Computed values

According to MACE-MPA-0 (machine-learned potential), Hf3PbC (space group Cmcm) has a bulk modulus K of 141 GPa. In experiments on unstrained Al (Fm-3m), the plasma energy is 15.3 eV (Drude fit to optical data), the plasma energy is 14.8 eV, the plasma energy is 14.9 eV and the product of resistivity and mean free path is 7.6 10⁻¹⁶ Ω m² (single crystal, by Fuchs' model, residual resistivity against thickness). At the OFR2 level, face-centered cubic Al (uniaxial [111] strain of -3.6%, laterally clamped) shows a density of states within about 0.2 eV of the Fermi energy of 0.361 states/eV per atom, an average Fermi velocity of 14.70 10⁵ m/s, a free-carrier plasma energy averaged over all directions of 12.22 eV, a basal-plane Drude plasma energy ħω_p of 12.41 eV, an intraband plasma energy for polarisation parallel to the c axis of 11.82 eV and a ρ × λ (directional average) of 5.292 10⁻¹⁶ Ω m². At the HSE06 level, rhombohedral Ti2W3 (space group R-3m) (biaxial ε_∥ = +1%, (0001) plane) shows a lowest Γ-point phonon frequency excluding acoustic modes (imaginary reported as negative) of 149.8 1/cm. In the lab, YAlO3 (perovskite, Pnma) shows a formation enthalpy of -1813.4 kJ/mol (298 K). According to PBEsol, rhombohedral YAlO3 (space group R-3c) has an enthalpy of formation of -3.4 eV per atom. According to SevenNet-0 (machine-learned potential), NaGaO2 (space group R-3m) has an enthalpy of formation of -1.6 eV per atom. In the lab, LiO (P63/mmc) shows an optical gap of 3.0 eV (powder, 295 K, UV/Vis diffuse reflectance). According to LDA, LiO (space group C2/m) has a calculated electronic band gap of 2.8 eV. In experiments on VNi2 (Immm), a = 2.559, b = 3.549, c = 7.641 Å (diffraction, on the paper's own axes). According to r²SCAN, Pt2Mo-type VNi2 (space group Immm) has a unit-cell parameter a of 2.500 Å, a length of lattice vector b of 3.536 Å, a c-axis lattice parameter of 7.534 Å, a density ρ of 8.394 g/cm³ and a mean nearest-neighbour (NN) spacing of 2.494 Å. According to GLLB-SC, hexagonal CdPbSSe (space group P-6m2) has a directionally averaged hole effective mass (harmonic mean) of 0.418 m_0.